| Compound | Space group | Method | Atomic volume [Å3/atom] | measured |
|---|---|---|---|---|
| Tb5ZnTe4 | C2/m, No. 12 | r²SCAN+rVV10 | 28.5 | - |
| Sc3Cu2Ga | P-3m1 | r2SCAN meta-GGA | 17.5 | - |
| Er3Ag2Ga9 | Immm, No. 71 | r2SCAN meta-GGA | 18.5 | - |
| KNa2AuO2 | Pnnm, No. 58 | r2SCAN meta-GGA | 17.9 | volume = 18.71 Å³/atom (diffraction) |
| TiP3O9 (titanium(III) metaphosphate) | Cc, No. 9 | r2SCAN meta-GGA | 12.7 | volume = 12.60 Å³/atom (298 K, diffraction) |
| Si (silicon) | Ia-3, No. 206 | r2SCAN meta-GGA | 18.3 | volume = 18.26 Å³/atom (diffraction) |
| Bi2OS2 | P4/nmm | rev-vdW-DF2 | 22.0 | - |
| Li2CdTiO4 | P2/c, No. 13 | HSEsol | 9.7 | - |
| rock-salt lanthanum monoselenide | - | r2SCAN meta-GGA | 28.5 | volume = 27.60 Å³/atom (diffraction) |
| RbThF5 | C2/c, No. 15 | r2SCAN meta-GGA | 17.7 | - |
| Sr2Cd6In | Cmcm, No. 63 | r2SCAN meta-GGA | 25.8 | - |
| Pb2Ti3O8 | C2/m, No. 12 | r2SCAN meta-GGA | 13.9 | - |
| Li2Pr2Cu15 | R-3m, No. 166 | r2SCAN meta-GGA | 14.0 | - |
| BaLa2Cu2O6 | I4/mmm | r²SCAN+U | 14.1 | - |
| CaNdAlO4 | I4mm | r²SCAN+rVV10 | 11.6 | - |
| Ag2S (silver sulfide) | Cmcm, No. 63 | r²SCAN+rVV10 | 19.4 | Ag2S (P21/c): volume = 18.95 Å³/atom (diffraction) |
| ZnAlSbTe | R3m, No. 160 | GGA-PBEsol | 28.6 | - |
| H-phase Ti2AlC | - | GGA-PBEsol | 13.6 | - |
| Rb2S5 (rubidium pentasulfide) | P2_12_12_1, No. 19 | r²SCAN+rVV10 | 27.8 | volume = 28.90 Å³/atom (diffraction) |
| monazite-type lanthanum arsenate | - | r2SCAN meta-GGA | 13.9 | - |
| spinel CuCr2Se4 | - | r2SCAN meta-GGA | 19.9 | volume = 19.72 Å³/atom (293 K, diffraction) |
| Ti7Ge3O20 | Cmmm, No. 65 | r2SCAN meta-GGA | 10.1 | - |
| Cu6Sn5 | C2/c, No. 15 | r2SCAN meta-GGA | 17.7 | volume = 17.78 Å³/atom (diffraction) |
| Fe11Si5 | Pm-3m, No. 221 | r2SCAN meta-GGA | 10.6 | - |